First-principles data

formula, symmetry, functional, result, experiment
tetragonal LaZn2PN4, I-42m, HSE06, theoretical least direct gap 3.68 eV, -
trigonal CaMg2As2, P-3m1, HSE06, theoretical least direct gap 2.46 eV, -
rhombohedral ordered Hg0.5Cd0.5Te0.5Se0.5, R3m, r2SCANh, theoretical least direct gap 0.45 eV; density 6.76 g/cm³; energy above competing phases 41 meV/atom, -
orthorhombic InAl2N3, Cmc2_1, HSE06+D3, theoretical least direct gap 3.71 eV; theoretical band gap with spin-orbit coupling 3.71 eV; density 5.06 g/cm³; energy above competing phases 7 meV/atom, -
tetragonal AgCuHgSiSe4, I-4, HSE06, theoretical least direct gap 0.85 eV, -
monoclinic Ga2Ti2O7, P2_1/c, r2SCANh, theoretical least direct gap 4.78 eV; theoretical band gap with spin-orbit coupling 4.75 eV; density 4.21 g/cm³; energy above competing phases 101 meV/atom, -
ilmenite-type ZnSnO3, -, r2SCANh, theoretical least direct gap 3.28 eV; density 6.82 g/cm³; energy above competing phases 56 meV/atom, "band gap 3.7 eV (powder, optical absorption)"
orthorhombic YInS3, Pnma, HSE06, theoretical least direct gap 2.01 eV, -
cubic ordered Mg0.25Hg0.75Te, P-43m, HSE06, theoretical least direct gap 0.77 eV, -
monoclinic ScGaO3, C2/m, HSEsol, theoretical least direct gap 5.37 eV; density 4.69 g/cm³; energy above competing phases 2 meV/atom, -
P4O6, P21/m, HSE06, theoretical least direct gap 4.88 eV, -
trigonal Ga2ZrF6, P-3m1, r2SCAN+rVV10, theoretical least direct gap 2.86 eV, -
half-Heusler YPdSb, F-43m, HSE06, theoretical least direct gap 1.32 eV; theoretical band gap with spin-orbit coupling 0.33 eV, -
monoclinic GaV3O9, C2/c, r2SCAN+U, theoretical least direct gap 2.90 eV, -
rhombohedral CdGa4P4S, R3m, HSE06+D3, theoretical least direct gap 2.47 eV; density 4.43 g/cm³; energy above competing phases 20 meV/atom, -
monoclinic BaV4O9, P2/c, r2SCANh, theoretical least direct gap 1.88 eV; density 4.82 g/cm³; energy above competing phases 1 meV/atom, -
monoclinic BiS2, C2/m, HSE06, theoretical least direct gap 1.91 eV; theoretical band gap with spin-orbit coupling 1.23 eV, "band gap 1.1 eV (monoclinic high-pressure phase, powder, UV-Vis-NIR spectroscopy)"
tetragonal Ca2Zn3TeS4, I-4m2, HSE06, theoretical least direct gap 1.91 eV; density 3.44 g/cm³; energy above competing phases 238 meV/atom, -
orthorhombic MgCd2O3, Cmc2_1, HSEsol, theoretical least direct gap 2.20 eV; density 5.79 g/cm³; energy above competing phases 73 meV/atom, -
Rb2Hg(TeO3)2, R-3m, HSE06, theoretical least direct gap 3.76 eV; theoretical band gap with spin-orbit coupling 3.68 eV; density 5.57 g/cm³; energy above competing phases 56 meV/atom, -
In2GeS, I-42d, HSE06, theoretical least direct gap 0.69 eV, -
monoclinic SrW2O6, C2/m, HSE06, theoretical least direct gap 2.62 eV; theoretical band gap with spin-orbit coupling 2.55 eV; density 7.27 g/cm³; energy above competing phases 50 meV/atom, -
hexagonal SrZnOSe, P6_3mc, HSE06, theoretical least direct gap 3.26 eV, -
MgCdSi2P4, I-4, HSE06, theoretical least direct gap 2.09 eV; theoretical band gap with spin-orbit coupling 2.08 eV, -